Simulation summary

crystal & symmetry & case & functional & result \\
\hline
NaNbOBr$_{4}$ & #5 & - & rev-vdW-DF2 & calculated smallest direct bandgap minus fundamental bandgap of an isolated layer 0.00 eV; IP of the freestanding monolayer 7.19 eV; vacuum level difference across the freestanding monolayer 0.00 eV; calculated bulk-to-monolayer band-gap widening 0.13 eV; net magnetic moment per unit area of a freestanding monolayer 0 μB per nm² \\
CsMg$_{2}$Zn$_{2}$P$_{3}$ & #115 & - & r²SCAN & atomic volume 23.1 Å3/atom \\
Zr5Al3 & I4/mmm & - & r²SCAN & magnetic moment 0.00 Bohr magnetons per atom \\
La2Cu6Al11 & R-3m & - & r²SCAN & density 5.12 g/cm^3; cohesive energy of the solid 4.06 eV/atom; total density of states (TDOS) at E$_{F}$ 0.34 per eV per atom \\
Cs$_{3}$Au$_{3}$Sb$_{2}$ & #166 & - & HSE06 with spin-orbit coupling & calculated band gap 1.71 eV \\
Hg$_{3}$Ga$_{4}$Se$_{9}$ & #5 & - & a Pourbaix diagram (r2SCAN+rVV10, with tabulated energies of ions and oxides) & maximum fraction of atoms other than O and H dissolved or released as gas at pH 1 between −0.7 and 0.7 V 81 %; PBR based on oxygen-containing solid products at the largest decomposition driving force (pH 1, −0.7 to 0.7 V) 0.0; largest thermodynamic driving force for aqueous decomposition at pH 1 over the −0.7 to 0.7 V potential window 0.59 eV/atom \\
BaMgSi$_{2}$O$_{6}$ & #87 & - & r²SCAN & magnetic moment 0.00 Bohr magnetons per atom \\
MgNi$_{2}$RuB$_{2}$ & #180 & spin polarisation off & r²SCAN & density 6.91 g/cm^3; cohesive energy of the solid 5.28 eV/atom; total density of states (TDOS) at E$_{F}$ 0.716 per eV per atom \\